Relaxed structures from a DFT study of SiGe (F-43m) with Zn on 3.12% of the Si sites (7.3×10²⁰ cm⁻³); ordered alloy, periodic array of neutral dopants, at the undoped r2SCAN lattice

They can include metastable forms, forms that only their symmetry keeps from distorting, and reference structures, such as a clean host or a free molecule. Many lattices were held, and may come from another functional.

A doped cell (32 Ge, 31 Si and 1 Zn atoms), relaxed in r2SCAN on the undoped crystal's lattice:
64
Lattice="11.0936 0 0 0 11.0936 0 0 0 11.0936" pbc="T T T"
Ge 11.092 0.002 0.002
Ge 8.317 2.777 0.008
Ge 5.55 5.544 0.008
Ge 2.775 8.319 0.002
Si 1.386 1.391 1.391
Si 6.918 1.389 1.389
Si 4.163 4.145 1.389
Si 9.704 4.175 1.389
Si 1.388 6.93 1.391
Si 6.949 6.931 1.389
Si 4.164 9.706 1.391
Si 9.703 9.708 1.391
Ge 8.317 0.008 2.777
Ge 5.545 2.771 2.771
Ge 11.086 2.777 2.777
Ge 2.781 5.544 2.777
Ge 8.322 5.549 2.771
Ge 0.005 8.325 2.773
Ge 5.55 8.312 2.777
Ge 2.769 11.089 2.773
Si 4.163 1.389 4.145
Si 9.704 6.931 4.145
Si 9.704 1.389 4.175
Si 1.387 4.16 4.16
Zn 6.933 4.16 4.16
Si 4.163 6.931 4.175
Si 1.387 9.707 4.16
Si 6.933 9.707 4.16
Ge 5.55 0.008 5.544
Ge 2.781 2.777 5.544
Ge 8.322 2.771 5.549
Ge 5.545 5.549 5.549
Ge 11.086 5.544 5.544
Ge 2.769 8.325 5.547
Ge 8.317 8.312 5.544
Ge 0.005 11.089 5.547
Si 1.388 1.391 6.93
Si 6.949 1.389 6.931
Si 9.704 4.145 6.931
Si 4.163 4.175 6.931
Si 1.386 6.93 6.93
Si 6.918 6.931 6.931
Si 4.164 9.708 6.93
Si 9.703 9.706 6.93
Ge 2.775 0.002 8.319
Ge 0.005 2.773 8.325
Ge 5.55 2.777 8.312
Ge 2.769 5.547 8.325
Ge 8.317 5.544 8.312
Ge 5.546 8.325 8.325
Ge 11.092 8.319 8.319
Ge 8.32 11.089 8.325
Si 4.164 1.391 9.706
Si 9.703 1.391 9.708
Si 1.387 4.16 9.707
Si 6.933 4.16 9.707
Si 4.164 6.93 9.708
Si 9.703 6.93 9.706
Si 1.387 9.707 9.707
Si 6.933 9.707 9.707
Ge 2.769 2.773 11.089
Ge 0.005 5.547 11.089
Ge 8.32 8.325 11.089
Ge 5.546 11.089 11.089
